Simulation summary

Q: What does SevenNet-l3i5+D3(BJ) (machine-learned potential) give for Li<sub>3</sub>AgBr<sub>4</sub> [R-3m, no. 166]?
A: The formation enthalpy is -1.42 eV atom⁻¹.

Q: What does r2SCAN+rVV10 give for PbHfCSn [Pmm2, no. 25] (remark: doubtful: it includes the strain energy of another functional's geometry)?
A: The formation enthalpy is 0.32 eV atom⁻¹.

Task: estimate the PBEsol result for ScAlAs<sub>2</sub> [P4/mmm, no. 123].
Answer: formation enthalpy -0.74 eV atom⁻¹

Q: What does PET-MAD-S 1.6 (machine-learned potential) give for Cd2Ga3Al3 [P-4m2]?
A: The formation enthalpy is 0.14 eV atom⁻¹.

Task: estimate the r2SCAN+SOC result for ordered In<sub>0.5</sub>Ga<sub>0.5</sub>P<sub>0.5</sub>As<sub>0.5</sub> [P-4m2, no. 115] (remark: doubtful: it includes the strain energy of another functional's geometry).
Answer: formation enthalpy -0.40 eV atom⁻¹

Task: estimate the PET-OMat-S (machine-learned potential) result for Pt2Ge [Pnma].
Answer: formation enthalpy -0.35 eV atom⁻¹

Q: What does PBE+U give for Gd<sub>2</sub>ZnP<sub>3</sub> [Pnma, no. 62]?
A: The formation enthalpy is -0.99 eV atom⁻¹.

Task: estimate the PBE result for a freestanding sheet of ordered HfS<sub>0.5</sub>Se<sub>1.5</sub> (remark: doubtful: it includes the strain energy of another functional's geometry).
Answer: formation enthalpy -1.40 eV atom⁻¹

Task: estimate the PBEsol result for Pb2TiSnO6 [P4/mmm].
Answer: formation enthalpy -1.92 eV atom⁻¹

Task: estimate the PET-OMat-S (machine-learned potential) result for PtNi [R-3m, no. 166].
Answer: formation enthalpy -0.07 eV atom⁻¹
As measured, PtNi (P4/mmm) has a formation enthalpy of -19 kJ/mol (298 K, calorimetry).

Task: estimate the MACE-MPA-0+D3(BJ) (machine-learned potential) result for ScAl<sub>3</sub>O<sub>6</sub> [R3, no. 146].
Answer: formation enthalpy -3.34 eV atom⁻¹

Task: estimate the SevenNet-0 (machine-learned potential) result for Sn<sub>2</sub>ScTaO<sub>6</sub> [P4/mmm, no. 123].
Answer: formation enthalpy -2.26 eV atom⁻¹